DFT results

HSE06 run on Cd3Mg3SSe5 [Cm] finished: formation energy = -1.08 eV/atom
Stillinger-Weber (force field) run on HgZn3S3Te [R3m] finished: volume = 23.0 Å³/atom
r²SCAN run on MnCd2 [P4/mmm], on the lattice of MnAl2 finished: net magnetic moment = 1.04 μB/atom
GGA-PBEsol run on Sr4Ca4Mg3Ag [P1], under an applied pressure of 4 GPa (remark: doubtful: the cells may differ in a second way, such as a distortion that only some of them made, so their differences needn't come from the stated change) finished: volume = 31.3 Å³/atom
PET-OMat-S (machine-learned potential) run on Ta3TiMn8In4 [Pm-3m] finished: longitudinal speed of sound in a polycrystal = 4.371 km/s, transverse speed of sound in a polycrystal = 2.671 km/s, elastic Debye temperature = 357.1 K
r²SCAN run on Nb2MnIr2NiAl2 [P-4m2] finished: density of states within about 0.2 eV of the Fermi level = 0.502 states/eV per atom
LDA run on alpha-GaAgO2 [R-3m] (remark: doubtful: it includes the strain energy of another functional's geometry) finished: formation energy = -1.50 eV/atom
GGA-PBEsol run on Ba5P2OSe [P4/mmm] finished: hole mass (harmonic mean over directions) = 0.298 m_e, shear modulus (Hill average) = 23.08 GPa, Young's modulus (Hill average) = 58.48 GPa, elastic constant C11 = 87.17 GPa, elastic constant C12 = 18.31 GPa
r²SCAN run on TiSi3VC5 [P3m1] finished: calculated band gap = 0.00 eV
GGA-PBEsol run on CaAg2CuF8 [I-4] finished: density of states within about 0.4 eV of the Fermi level = 0.402 states/eV per atom, spin polarisation near the Fermi level = 9.22 %, largest spin moment on one atom = 0.486 μB
BEEF-vdW run on niobium gallium carbide MAX phase, -0.5% [0001] uniaxial strain finished: density of states within about 0.2 eV of the Fermi level = 0.450 states/eV per atom, energy relative to the unstrained cell = 0.222 meV/atom, uniaxial stress, positive in tension = -0.982 GPa
HSE06 run on alpha-titanium trichloride [R-3], lattice parameters set to VCl3 values finished: net magnetic moment = 0.25 μB/atom
SCAN run on NbAlMo6 [P4/mmm], biaxial ε_∥ = +4.5%, (001) plane finished: density of states within about 0.2 eV of the Fermi level = 1.042 states/eV per atom
r2SCAN+D4 run on PN2Cl5 [P1] finished: volume = 26.3 Å³/atom
PET-OMat-S (machine-learned potential) run on CoAl3 [P6_3/mmc], +0.75% [0001] uniaxial strain finished: energy relative to the unstrained cell = 0.548 meV/atom, uniaxial stress, positive in tension = 1.632 GPa
GGA-PBEsol run on Sc6GeTe3Se2 [C2/m] finished: density of states within about 0.4 eV of the Fermi level = 0.505 states/eV per atom, shear modulus (Hill average) = 45.69 GPa, Young's modulus (Hill average) = 114.4 GPa, Poisson's ratio (Hill average) = 0.252, longitudinal speed of sound in a polycrystal = 4.996 km/s, transverse speed of sound in a polycrystal = 2.876 km/s
HSE06 run on GeBiSbTe4, sheet (remark: doubtful) finished: ionization energy = 5.45 eV
GGA-PBEsol run on Mn2Nb5 [I4/mmm] finished: volume = 15.5 Å³/atom
GGA-PBEsol run on Cs2SI2Br4 [I4/mmm] finished: mean electron effective mass = 0.24 m_e
GGA-PBEsol run on FeCo3Pt [P2_1/m] finished: shortest distance from Co to its first shell of neighbours = 2.408 Å, longest distance from Co to its first shell of neighbours = 2.751 Å
rVV10 run on C26H12Cl4GaSe14 [P21/m], on the lattice of C26H12Cl4GaS14 finished: density of states within about 0.4 eV of the Fermi level = 0.054 states/eV per atom
HISS run on LaBi2O4Cl [P4/mmm] finished: calculated smallest direct gap = 3.168 eV; vs expt.: LaBi2O4Cl (P21/c): band gap = 2.79 eV (powder, optical absorption edge)
r²SCAN run on TiFe2Al [P4/mmm] finished: density of states within about 0.2 eV of the Fermi level = 0.627 states/eV per atom, mean Fermi velocity = 2.241 10⁵ m/s, spin polarisation near the Fermi level = -85.73 %, largest spin moment on one atom = 0.759 μB, orbital moment of the most magnetic element = 0.021 μB
GGA-PBEsol run on SbNiF6 [R-3], under an applied pressure of 4.5 GPa finished: reflectance at 589 nm = 30.66 %, refractive index at 589 nm = 1.164, extinction coefficient at 589 nm = 1.425, refractive index at 193 nm = 1.404, extinction coefficient at 193 nm = 0.712
r²SCAN run on Au2MgZn [P4/mmm], lattice parameters set to Au2AgZn values finished: mean distance to the nearest neighbour = 2.799 Å, mean distance from the Mg site to its 12 nearest neighbours = 2.894 Å
r²SCAN run on NiAu2 [Cmmm], Cmmm configuration finished: formation energy = 0.12 eV/atom
r2SCAN+D3(BJ) run on hafnium triselenide [Cmcm] finished: formation energy = -1.18 eV/atom
MACE-MPA-0 (machine-learned potential) run on hafnium germanate [Cmmm], (100)-plane biaxial strain: -3.6%, cell clamped out of plane finished: energy relative to the unstrained cell = 51.04 meV/atom, mean in-plane stress, positive in tension = -22.11 GPa
rMS-RPBEl run on NbTeSe [P-3m1] finished: density of states within about 0.4 eV of the Fermi level = 0.590 states/eV per atom
HSE06 run on Ni2In-type strontium fluoride, under an applied pressure of 12 GPa finished: calculated smallest direct gap = 9.002 eV, median energy of the optical transitions = 17.38 eV
GGA-PBEsol run on ScZrP2 [R-3m], +2.4% [0001] uniaxial strain finished: volume = 18.1 Å³/atom
MACE-MPA-0 (machine-learned potential) run on Ta3NbN5 [Cm] finished: volume = 11.4 Å³/atom